Computed values

formula & symmetry & functional & V/N [Å³ per atom] & experimental value \\
\hline
S & P3221 & PET-OMat-S+D3(BJ) (machine-learned potential) & 23 & S (Fddd): volume = 25.32 Å³/atom (diffraction) \\